{"compound": "(110) cubic Cs3AlF6 surface", "system": "9.8 Å film", "method": "DFT-LDA", "computed lowest direct band-gap energy E_dir [eV]": 4.776}
{"compound": "(11-20) InAlNSb surface", "space_group": "R3m", "system": "7.9 Å film", "method": "DFT (PBE)", "mean nearest-neighbour (NN) spacing [Å]": 2.127, "extent of the slab's atomic coordinates along the surface normal [Å]": 7.350, "separation of the closest pair of atoms [Å]": 1.811}
{"compound": "HgBrI", "space_group": "P-4m2", "method": "PBE+D3(BJ)", "E_f [eV atom⁻¹]": -0.59}
{"compound": "(110) zinc blende InSb surface", "system": "6.9 Å film", "experiment": "bulk InSb (cubic, F-43m): band gap = 0.18 eV (300 K)", "method": "MS2", "computed band-gap energy [eV]": 0.24}
{"compound": "(11-20) HfAl surface", "space_group": "P-6m2", "system": "9.2 Å film", "method": "PET-OMat-S (machine-learned potential)", "specific surface energy [J/m^2]": 1.36}
{"compound": "Re3Se4Cl", "space_group": "P-1", "system": "nanosheet, 1 layer", "method": "r2SCAN+rVV10", "remark": "doubtful: it includes the strain energy of another functional's geometry", "energy of cleavage [J/m^2]": 0.36}
{"compound": "CdGeO3 ilmenite", "space_group": "R-3", "system": "antimony at the cadmium position (Sb_Cd), 25% Sb", "method": "DFT (PBEsol)", "remark": "doubtful: the moment doesn't fit the electron count, so bands are partly filled on this k-mesh", "computed maximum bandgap in the neighbourhood of the Fermi energy [eV]": 1.897, "computed HOMO-LUMO gap [eV]": 0.000}
{"compound": "ordered Hg0.5Zn0.5Te", "space_group": "P-4m2", "method": "DFT (PBE)", "bulk modulus B0 [GPa]": 51}
{"compound": "(001) SnS2 surface", "space_group": "Fd-3m", "system": "5.2 Å film", "experiment": "bulk SnS2 (P-3m1): smallest direct gap = 2.88 eV (optical measurement)", "method": "HSE06@PBE", "computed lowest direct band-gap energy E_dir [eV]": 2.317}
{"compound": "(11-20) Al2NP surface", "space_group": "R3m", "system": "3.4 Å film", "method": "DFT (PBE)", "valence band maximum below the vacuum level [eV]": 5.86}
{"compound": "(001) TiAl2 surface", "space_group": "I4_1/amd", "system": "6.0 Å film", "method": "DFT (PBEsol)", "near-Fermi-level density of states (DOS, window half-width ≈ 0.2 eV) [states/eV per atom]": 0.431}
{"compound": "AlB2-type HfB2", "space_group": "P6/mmm", "system": "neutral hafnium vacancy (V_Hf), 24-atom cell, Hf-rich", "method": "DFT (PBEsol)", "defect formation energy [eV]": 5.81}